First-principles data

Task: estimate the optB88-vdW result for trigonal SnNbS2Se2 (space group P3m1, No. 156).
Answer: C33 39.06 GPa, C44 8.42 GPa and ν_H 0.263

Q: What does GGA-PBE give for rhombohedral Ta6Cr7 (space group R-3m, No. 166)?
A: The C33 is 339.0 GPa and the C44 is 74.13 GPa.

Task: estimate the GGA-PBE result for hexagonal cadmium monosulfide (CdS) (space group P63mc, No. 186) (cell parameters taken from CdSe).
Answer: C33 55.75 GPa, C44 16.20 GPa, ν_H 0.229, longitudinal wave velocity of the polycrystalline aggregate 3.578 km s⁻¹, transverse elastic wave velocity in the polycrystal 2.122 km s⁻¹ and Debye temperature Θ_D from the average sound velocity 225.1 K
Experimentally, unstrained CdS (P63mc) has a C44 of 15 GPa and a transverse speed of sound of 1.8 km/s (300 K). Experimentally, unstrained CdS (greenockite, P63mc) has a C33 of 94.4 GPa (single crystal, 298 K). Experimentally, unstrained CdS (hexagonal, P63mc) has a Poisson's ratio of 0.38 (293 K, polycrystal average from single-crystal data). Experimentally, unstrained CdS (hexagonal, point group 6mm, P63mc) has a longitudinal speed of sound of 4500 m/s (single crystal, extensional mode). Experimentally, unstrained CdS (wurtzite, P63mc) has a Debye temperature of 219 K (0 K).

Task: estimate the GGA-PBE result for tetragonal LaZnSbS (space group P4/nmm, No. 129).
Answer: C33 35.84 GPa, C44 10.84 GPa, ν_H 0.355, longitudinal wave velocity of the polycrystalline aggregate 3.038 km s⁻¹, transverse elastic wave velocity in the polycrystal 1.441 km s⁻¹ and Debye temperature Θ_D from the average sound velocity 163.6 K

Task: estimate the GGA-PBEsol result for tetragonal SnSi4C5 (space group I-4m2, No. 119).
Answer: C33 339.7 GPa and C44 192.0 GPa

Q: What does GGA-PBE give for tetragonal K5Cl4I (space group P4/mmm, No. 123)?
A: The C33 is 39.29 GPa and the C44 is 2.41 GPa.

Task: estimate the r²SCAN result for beta1-K2ThF6.
Answer: C33 135.6 GPa, C44 17.59 GPa, ν_H 0.308, longitudinal wave velocity of the polycrystalline aggregate 3.998 km s⁻¹, transverse elastic wave velocity in the polycrystal 2.107 km s⁻¹ and Debye temperature Θ_D from the average sound velocity 279.3 K

Q: What does GGA-PBE give for trigonal Cd2SeTe (space group P3m1, No. 156)?
A: The C33 is 66.56 GPa, the C44 is 10.86 GPa, the ν_H is 0.353, the longitudinal wave velocity of the polycrystalline aggregate is 3.234 km s⁻¹, the transverse elastic wave velocity in the polycrystal is 1.542 km s⁻¹ and the Debye temperature Θ_D from the average sound velocity is 160.2 K.

Task: estimate the MS2 result for wurtzite CdSe (space group P63mc).
Answer: C33 80.56 GPa, C44 12.51 GPa, ν_H 0.371, longitudinal wave velocity of the polycrystalline aggregate 3.561 km s⁻¹, transverse elastic wave velocity in the polycrystal 1.612 km s⁻¹ and Debye temperature Θ_D from the average sound velocity 177.1 K
In experiments on it, the C33 is 83.66 GPa (hexagonal, class 6mm), the C44 is 13.4 GPa (hexagonal, single crystal, 298 K), the Poisson's ratio is 0.37, the longitudinal speed of sound is 3.57 km/s (single crystal, low temperature, resonant Brillouin scattering), the transverse speed of sound is 1.622 km/s (polycrystal, 295 K, ultrasonic pulse-echo) and the Debye temperature is 180 K.

Task: estimate the GGA-PBE result for wurtzite indium monophosphide (space group P63mc, No. 186).
Answer: C33 121.0 GPa, C44 26.20 GPa, ν_H 0.278, theoretical Vickers hardness (H_v, empirical model) 4.731 GPa, longitudinal wave velocity of the polycrystalline aggregate 4.709 km s⁻¹ and transverse elastic wave velocity in the polycrystal 2.611 km s⁻¹
In the lab, InP (F-43m) shows a Poisson's ratio of 0.36 and a microindentation hardness of 4.3 GPa (300 K). In the lab, InP (zincblende, F-43m) shows a longitudinal speed of sound of 5.13 km/s (300 K) and a transverse speed of sound of 3.1 km/s (300 K).

Task: estimate the GGA-PBEsol result for tetragonal ThAl4C4 (space group I4/m, No. 87).
Answer: C33 384.0 GPa, C44 98.15 GPa, ν_H 0.244, longitudinal wave velocity of the polycrystalline aggregate 7.315 km s⁻¹, transverse elastic wave velocity in the polycrystal 4.257 km s⁻¹ and Debye temperature Θ_D from the average sound velocity 607.9 K

Q: What does r²SCAN give for hexagonal HgZnS2 (space group P63mc, No. 186)?
A: The C33 is 124.5 GPa, the C44 is 20.29 GPa, the ν_H is 0.348, the longitudinal wave velocity of the polycrystalline aggregate is 3.972 km s⁻¹, the transverse elastic wave velocity in the polycrystal is 1.920 km s⁻¹ and the Debye temperature Θ_D from the average sound velocity is 227.2 K.

Task: estimate the PBE+D3(BJ) result for trigonal HfSnTe4 (space group P-3m1, No. 164).
Answer: C33 38.93 GPa and C44 8.67 GPa

Q: What does GGA-PBEsol give for gallium mononitride (GaN)?
A: The C33 is 384.1 GPa, the C44 is 92.13 GPa, the ν_H is 0.260, the theoretical Vickers hardness (H_v, empirical model) is 16.32 GPa, the longitudinal wave velocity of the polycrystalline aggregate is 7.375 km s⁻¹ and the transverse elastic wave velocity in the polycrystal is 4.201 km s⁻¹.
Experimentally, it has a C33 of 398 GPa (wurtzite), a C44 of 105 GPa (wurtzite), a Poisson's ratio of 0.23 (wurtzite), a Knoop hardness of 10.8 GPa (wurtzite, 300 K), a longitudinal speed of sound of 8 km/s (wurtzite) and a transverse speed of sound of 4.444 km/s (single crystal, average of measured single-crystal elastic constants).

Task: estimate the r²SCAN result for hexagonal zirconium(III) nitride (ZrN) (space group P63/mmc, No. 194).
Answer: C33 547.1 GPa, C44 112.9 GPa, ν_H 0.253, longitudinal wave velocity of the polycrystalline aggregate 7.991 km s⁻¹, transverse elastic wave velocity in the polycrystal 4.593 km s⁻¹ and Debye temperature Θ_D from the average sound velocity 662.4 K
Experimentally, ZrN (B1, Fm-3m) has a Debye temperature of 515 K (calorimetric, computed per mole of metal atoms only, low-temperature specific heat). Experimentally, ZrN (Fm-3m) has a Poisson's ratio of 0.25.

Task: estimate the GGA-PBE result for tetragonal Ge2SnTiO6 (space group P4/mmm, No. 123).
Answer: C33 287.3 GPa and C44 63.85 GPa

Q: What does r²SCAN give for trigonal SnSi5 (space group P3m1, No. 156) (cell parameters taken from GeSi5)?
A: The C33 is 222.3 GPa, the C44 is 51.25 GPa, the ν_H is 0.294, the longitudinal wave velocity of the polycrystalline aggregate is 7.376 km s⁻¹, the transverse elastic wave velocity in the polycrystal is 3.982 km s⁻¹ and the Debye temperature Θ_D from the average sound velocity is 483.5 K.

Task: estimate the GGA-PBEsol result for rhombohedral Cs2MgS2O6 (space group R-3m, No. 166).
Answer: C33 16.71 GPa, C44 19.60 GPa, ν_H 0.197, longitudinal wave velocity of the polycrystalline aggregate 3.799 km s⁻¹, transverse elastic wave velocity in the polycrystal 2.335 km s⁻¹ and Debye temperature Θ_D from the average sound velocity 300.8 K

Task: estimate the GGA-PBEsol result for CuAu-type InGaP2.
Answer: C33 113.3 GPa, C44 52.24 GPa, theoretical Vickers hardness (H_v, empirical model) 6.108 GPa, longitudinal wave velocity of the polycrystalline aggregate 5.330 km s⁻¹, transverse elastic wave velocity in the polycrystal 2.991 km s⁻¹ and Debye temperature Θ_D from the average sound velocity 350.4 K

Q: What does GGA-PBE give for wurtzite magnesium selenide?
A: The C33 is 69.24 GPa, the C44 is 14.69 GPa, the ν_H is 0.344, the longitudinal wave velocity of the polycrystalline aggregate is 4.567 km s⁻¹, the transverse elastic wave velocity in the polycrystal is 2.230 km s⁻¹ and the Debye temperature Θ_D from the average sound velocity is 248.9 K.

Task: estimate the LDA result for 4H-SnS2 (space group P63mc).
Answer: C33 40.03 GPa and C44 16.20 GPa

Q: What does GGA-PBE give for trigonal Pb2CdTe3 (space group P-3m1, No. 164)?
A: The C33 is 58.93 GPa, the C44 is 18.22 GPa, the ν_H is 0.327, the longitudinal wave velocity of the polycrystalline aggregate is 2.868 km s⁻¹, the transverse elastic wave velocity in the polycrystal is 1.453 km s⁻¹ and the Debye temperature Θ_D from the average sound velocity is 151.1 K.

Task: estimate the GFN1-xTB (tight binding) result for PbSi9 (space group I-4).
Answer: C33 117.0 GPa, C44 50.09 GPa, ν_H 0.278, longitudinal wave velocity of the polycrystalline aggregate 6.322 km s⁻¹, transverse elastic wave velocity in the polycrystal 3.506 km s⁻¹ and Debye temperature Θ_D from the average sound velocity 406.0 K

Q: What does GGA-PBEsol give for In2AlP2As (space group I-4m2) (on the lattice of In2GaP2As)?
A: The C33 is 96.83 GPa, the C44 is 43.27 GPa, the ν_H is 0.293, the longitudinal wave velocity of the polycrystalline aggregate is 5.054 km s⁻¹, the transverse elastic wave velocity in the polycrystal is 2.735 km s⁻¹ and the Debye temperature Θ_D from the average sound velocity is 313.3 K.

Q: What does GGA-PBEsol give for tetragonal Cd4HgSe5 (space group I-4, No. 82)?
A: The C33 is 63.35 GPa and the C44 is 22.16 GPa.

Q: What does GGA-PBEsol give for In3ScN4 (space group R3m)?
A: The C33 is 234.3 GPa, the C44 is 40.43 GPa, the ν_H is 0.341, the longitudinal wave velocity of the polycrystalline aggregate is 5.788 km s⁻¹, the transverse elastic wave velocity in the polycrystal is 2.844 km s⁻¹ and the Debye temperature Θ_D from the average sound velocity is 384.4 K.

Q: What does r²SCAN give for Cd2ZnSe3 (space group P3m1)?
A: The C33 is 97.74 GPa, the C44 is 15.58 GPa, the ν_H is 0.350, the longitudinal wave velocity of the polycrystalline aggregate is 3.805 km s⁻¹, the transverse elastic wave velocity in the polycrystal is 1.828 km s⁻¹ and the Debye temperature Θ_D from the average sound velocity is 204.8 K.

Task: estimate the GGA-PBE result for Zn2HfSnO6 (space group R3).
Answer: C33 180.7 GPa, C44 71.39 GPa, ν_H 0.246, longitudinal wave velocity of the polycrystalline aggregate 5.519 km s⁻¹, transverse elastic wave velocity in the polycrystal 3.204 km s⁻¹ and Debye temperature Θ_D from the average sound velocity 464.2 K

Task: estimate the GGA-PBE result for wurtzite aluminium antimonide (space group P63mc, No. 186) (at a pressure of 0.5 GPa).
Answer: C33 107.3 GPa, C44 22.99 GPa, ν_H 0.269, longitudinal wave velocity of the polycrystalline aggregate 4.657 km s⁻¹, transverse elastic wave velocity in the polycrystal 2.619 km s⁻¹ and Debye temperature Θ_D from the average sound velocity 279.4 K
In experiments on AlSb (F-43m) at ambient pressure, the Poisson's ratio is 0.268 (isotropic average of measured elastic constants), the longitudinal speed of sound is 4.85 km/s (298 K), the transverse speed of sound is 2.84 km/s and the Debye temperature is 292 K (referred to 0 K).

Q: What does GGA-PBE give for rutile germanium(IV) oxide (space group P42/mnm, No. 136)?
A: The C33 is 495.7 GPa, the C44 is 130.1 GPa, the ν_H is 0.248, the longitudinal wave velocity of the polycrystalline aggregate is 7.838 km s⁻¹, the transverse elastic wave velocity in the polycrystal is 4.536 km s⁻¹ and the Debye temperature Θ_D from the average sound velocity is 701.6 K.
In experiments on it, the C33 is 599.4 GPa (rutile structure, 298 K), the C44 is 161.5 GPa (rutile structure, 298 K), the Poisson's ratio is 0.26 (tetragonal, isotropic average), the longitudinal speed of sound is 8.56 km/s (rutile, 298 K), the transverse speed of sound is 4.85 km/s (rutile, polycrystal) and the Debye temperature is 773.3 K (rutile, 293 K, from elastic constants, Hill average of single-crystal elastic constants, ultrasonic pulse).

Q: What does GGA-PBEsol give for Al2PAs (space group P-4m2)?
A: The C33 is 117.1 GPa, the C44 is 54.76 GPa, the ν_H is 0.274, the theoretical Vickers hardness (H_v, empirical model) is 6.390 GPa, the longitudinal wave velocity of the polycrystalline aggregate is 6.664 km s⁻¹ and the transverse elastic wave velocity in the polycrystal is 3.721 km s⁻¹.

Task: estimate the PBEsol+D3(BJ) result for MgCdPI (space group P3m1).
Answer: C33 40.88 GPa and C44 1.43 GPa